Simulation summary

H2CdSiO4 (Pm, no. 6) was studied in MACE-MPA-0 (machine-learned potential), where its VRH shear modulus G equals 64.33 GPa, its VRH Young's modulus equals 164.8 GPa, its polycrystalline Poisson's ratio ν (Hill average) equals 0.281, its longitudinal sound velocity v_l (polycrystalline) equals 6.514 km s⁻¹, its transverse wave speed c_T in a polycrystalline solid equals 3.596 km s⁻¹ and its Debye characteristic temperature from elastic data equals 581.9 K.
YGaSe2H2 (Pmm2, no. 25) was studied in PET-MAD-S 1.6 (machine-learned potential) (remark: without LO-TO splitting), where its highest phonon wavenumber at q = 0 (without LO–TO splitting) equals 1166 cm⁻¹.
Within DFT-PBEsol, TaVS5 (I4mm, no. 107) is found to have a density of states N(E) averaged over approximately E_F ± 0.2 eV of 0.578 states/eV per atom.
Within PBE+D3(BJ), SiSe2 (I-42d, no. 122) is found to have an average volume per atom of 24.9 Å3/atom. As measured, SiSe2 (Ibam) has a volume of 28.25 Å³/atom (diffraction).
A freestanding sheet of ZrSnS4 was studied in DFT-HSE06, where its ionization energy equals 7.24 eV.
CrTiCN (R3m, no. 160) ((0001) biaxial strain, ε = +2%) was studied in WC (remark: not the ground state), where its density of states N(E) averaged over approximately E_F ± 0.2 eV equals 0.644 states/eV per atom, its average Fermi velocity equals 2.789 10⁵ m/s, its DOS spin polarization near E_F equals 43.02 % and its maximum site-projected spin moment equals 1.774 μ_B.
Within DFT-PBE, Si5Ge3 (P-43m) (-1.2% biaxial strain in the (111) plane) is found to have a conduction-band effective mass of 0.32 m₀.
Within DFT-PBE, Cr5AgGa3 (P6_3/mcm, no. 193) is found to have a formation enthalpy of 0.21 eV per atom.
A freestanding sheet of ReSeTe (at the lattice parameters of WSeTe) was studied in DFT-PBE (remark: without LO-TO splitting), where its highest phonon wavenumber at q = 0 (without LO–TO splitting) equals 261 cm⁻¹.
HfNb3Si4 (Pm, no. 6) (+1.2% uniaxial deformation along [100]) was studied in DFT-PBEsol, where its density of states N(E) averaged over approximately E_F ± 0.2 eV equals 0.526 states/eV per atom.
CdZnSeTe (P3m1, no. 156) (+0.8% uniaxial deformation along [11-20]) was studied in Stillinger-Weber (force field), where its average volume per atom equals 28.2 Å3/atom.
Within DFT-PBEsol, ordered AlP0.5Sb0.5 (R-3m, no. 166) (remark: doubtful) is found to have an average Fermi velocity of 9.955 10⁵ m/s.